With r2SCAN, we obtain for Sr2TiFeO6 (space group Fm-3m, #225) (+1.5% uniaxial strain along [110]) a crystallographic density Dx of 5.441 g/cc, an average nearest-neighbor distance ⟨dNN⟩ of 2.062 Å, a shortest center-to-vertex distance in the O coordination polyhedron of 1.870 Å, a maximum first-shell O–neighbour separation r_max of 1.962 Å and a strain averaged over the two transverse directions of -0.360 %. With PBE, we obtain for Mg6Zn2GaN (space group P4/mmm) a crystallographic density Dx of 2.873 g/cc, an average nearest-neighbor distance ⟨dNN⟩ of 2.435 Å, a lattice parameter along the a axis of 4.768 Å, a unit cell dimension c of 9.159 Å and an avg. NN distance at the Ga site (6 neighbors) of 2.440 Å. With r2SCAN, we obtain for Nb5MoC3As3 (space group P3m1, #156) a crystallographic density Dx of 8.031 g/cc, an average nearest-neighbor distance ⟨dNN⟩ of 2.334 Å, a lattice parameter along the a axis of 3.203 Å, a unit cell dimension c of 19.12 Å and an avg. NN distance at the As site (6 neighbors) of 2.685 Å. Calculations on Na3TaNb2O9 (space group Amm2, #38) with PBEsol yield a crystallographic density Dx of 5.201 g/cc, an average nearest-neighbor distance ⟨dNN⟩ of 2.036 Å, a lattice parameter along the a axis of 11.77 Å, a b-axis lattice constant of 5.590 Å, a unit cell dimension c of 5.625 Å and an avg. NN distance at the Na site (12 neighbors) of 2.802 Å. With rev-vdW-DF2, we obtain for TeMo3O12 (space group Pm) a crystallographic density Dx of 5.026 g/cc, an average nearest-neighbor distance ⟨dNN⟩ of 1.803 Å, a lattice parameter along the a axis of 3.857 Å, a b-axis lattice constant of 3.754 Å, a unit cell dimension c of 13.86 Å and an interaxial angle β in the conventional cell of 90.59 degrees. With PBE, we obtain for VGeSi (space group I4mm, #107) a crystallographic density Dx of 6.038 g/cc, an average nearest-neighbor distance ⟨dNN⟩ of 2.608 Å, a lattice parameter along the a axis of 3.218 Å, a unit cell dimension c of 8.057 Å and an avg. NN distance at the V site (10 neighbors) of 2.644 Å. Calculations on CoAlNi (space group P3m1, #156) with PBEsol yield a crystallographic density Dx of 7.020 g/cc, an average nearest-neighbor distance ⟨dNN⟩ of 2.458 Å, a lattice parameter along the a axis of 2.600 Å, a unit cell dimension c of 5.844 Å and an avg. NN distance at the Al site (12 neighbors) of 2.529 Å. Calculations on ErTaO4 (space group I-4m2, #119) with PBE yield a crystallographic density Dx of 7.650 g/cc, an average nearest-neighbor distance ⟨dNN⟩ of 2.026 Å, a lattice parameter along the a axis of 4.018 Å, a unit cell dimension c of 11.08 Å and an avg. NN distance at the Ta site (6 neighbors) of 2.012 Å. With PBEsol, we obtain for Mn3Pd (space group P-6m2, #187) (remark: doubtful) a crystallographic density Dx of 9.737 g/cc, an average nearest-neighbor distance ⟨dNN⟩ of 2.440 Å, a lattice parameter along the a axis of 2.559 Å, a unit cell dimension c of 8.157 Å and an avg. NN distance at the Mn site (12 neighbors) of 2.519 Å. In experiments on unstrained RuSi (FeSi type, P213), the density is 8.25 g/cm³. With PBE, we obtain for FeSi-type RuSi (+1.5% uniaxial strain along [001]) a crystallographic density Dx of 8.022 g/cc, an average nearest-neighbor distance ⟨dNN⟩ of 2.402 Å, a shortest center-to-vertex distance in the Ru coordination polyhedron of 2.402 Å, a maximum first-shell Ru–neighbour separation r_max of 2.914 Å and a strain averaged over the two transverse directions of -0.519 %. In the lab, NiTe (P63/mmc) shows a density of 8.5 g/cm³ (NiAs type, X-ray density, X-ray powder diffraction) and a = 3.96, c = 5.35 Å (NiAs type). Calculations on NiAs-type NiTe (space group P6_3/mmc, #194) with PBE yield a crystallographic density Dx of 8.230 g/cc, an average nearest-neighbor distance ⟨dNN⟩ of 2.666 Å, a lattice parameter along the a axis of 4.051 Å, a unit cell dimension c of 5.289 Å and an avg. NN distance at the Ni site (6 neighbors) of 2.673 Å. In experiments on PdTe2 (P-3m1), the density is 8.3 g/cm³ (Cd(OH)2 (C6) type, single crystal, X-ray density) and a = 4.03, c = 5.12 Å (CdI2 type (C6)). Calculations on 1T-PdTe2 with rev-vdW-DF2 yield a crystallographic density Dx of 8.104 g/cc, an average nearest-neighbor distance ⟨dNN⟩ of 2.726 Å, a lattice parameter along the a axis of 4.073 Å, a unit cell dimension c of 5.156 Å and an avg. NN distance at the Pd site (6 neighbors) of 2.726 Å. Experiment gives LaB6 (Pm-3m) a density of 4.73 g/cm³ and a = 4.157 Å (cubic hexaboride, 300 K, powder XRD). With PBEsol, we obtain for LaB6 (space group Pm-3m, #221) a crystallographic density Dx of 4.797 g/cc, an average nearest-neighbor distance ⟨dNN⟩ of 1.848 Å, a lattice parameter along the a axis of 4.132 Å and an avg. NN distance at the La site (24 neighbors) of 3.036 Å. Calculations on Hg6S3Se2Te (space group P3m1, #156) with PBE yield a crystallographic density Dx of 7.344 g/cc, an average nearest-neighbor distance ⟨dNN⟩ of 2.650 Å, a lattice parameter along the a axis of 4.381 Å and an avg. NN distance at the Hg site (4 neighbors) of 2.690 Å. With PBE, we obtain for Fe2Co3Ag3 (space group Pmmm, #47) a crystallographic density Dx of 9.220 g/cc, an average nearest-neighbor distance ⟨dNN⟩ of 2.605 Å, a lattice parameter along the a axis of 3.797 Å, a b-axis lattice constant of 3.878 Å, a unit cell dimension c of 7.487 Å and an avg. NN distance at the Ag site (12 neighbors) of 2.712 Å. In the lab, ZnS (F-43m) shows a density of 4.088 g/cm³ (sphalerite, at STP) and a = 5.41 Å (cubic (c-ZnS)). With PBEsol, we obtain for zinc blende ZnS a crystallographic density Dx of 4.211 g/cc, an average nearest-neighbor distance ⟨dNN⟩ of 2.320 Å, a lattice parameter along the a axis of 5.357 Å and a minimum Zn–neighbor distance d_min of 2.320 Å. Calculations on Sr2RuGeO6 (space group I4/m, #87) with PBEsol yield a crystallographic density Dx of 6.390 g/cc, an average nearest-neighbor distance ⟨dNN⟩ of 2.039 Å, a lattice parameter along the a axis of 5.430 Å, a unit cell dimension c of 7.843 Å and an avg. NN distance at the Ge site (6 neighbors) of 1.903 Å. Calculations on LaSnAlTiO6 (space group F-43m, #216) with PBEsol yield a crystallographic density Dx of 6.312 g/cc, an average nearest-neighbor distance ⟨dNN⟩ of 2.061 Å, a lattice parameter along the a axis of 7.668 Å and an avg. NN distance at the Sn site (12 neighbors) of 2.711 Å. With PBEsol, we obtain for CsNaSnN2 (space group P-4m2, #115) a crystallographic density Dx of 4.674 g/cc, an average nearest-neighbor distance ⟨dNN⟩ of 2.405 Å, a lattice parameter along the a axis of 3.974 Å, a unit cell dimension c of 6.808 Å and an avg. NN distance at the Na site (4 neighbors) of 2.228 Å. Calculations on Sn3MoSe8 (space group P-6m2) with rVV10 yield a crystallographic density Dx of 6.027 g/cc, an average nearest-neighbor distance ⟨dNN⟩ of 2.772 Å, a lattice parameter along the a axis of 3.759 Å, a unit cell dimension c of 24.40 Å and an avg. NN distance at the Sn site (6 neighbors) of 2.807 Å. Calculations on ScAsO4 (space group I-4) with r2SCAN yield a crystallographic density Dx of 2.260 g/cc, an average nearest-neighbor distance ⟨dNN⟩ of 1.723 Å, a lattice parameter along the a axis of 5.717 Å, a unit cell dimension c of 8.267 Å and an avg. NN distance at the As site (4 neighbors) of 1.675 Å. Calculations on Mg6GaSn (space group P4/mmm) with PBE yield a crystallographic density Dx of 3.208 g/cc, an average nearest-neighbor distance ⟨dNN⟩ of 3.084 Å, a lattice parameter along the a axis of 4.429 Å, a unit cell dimension c of 8.819 Å and an avg. NN distance at the Ga site (12 neighbors) of 3.089 Å. With PBEsol, we obtain for Hf3ZrO8 (space group P-1) (P-1 order with 41% unlike pairs) a crystallographic density Dx of 9.181 g/cc, an average nearest-neighbor distance ⟨dNN⟩ of 2.069 Å, a lattice parameter along the a axis of 6.679 Å, a b-axis lattice constant of 7.252 Å and a unit cell dimension c of 7.262 Å. With r2SCAN+D3(BJ), we obtain for BiSbSe3 (space group Cm, #8) a crystallographic density Dx of 6.714 g/cc, an average nearest-neighbor distance ⟨dNN⟩ of 2.838 Å, a lattice parameter along the a axis of 19.59 Å, a b-axis lattice constant of 4.081 Å, a unit cell dimension c of 13.55 Å and an interaxial angle β in the conventional cell of 129.0 degrees.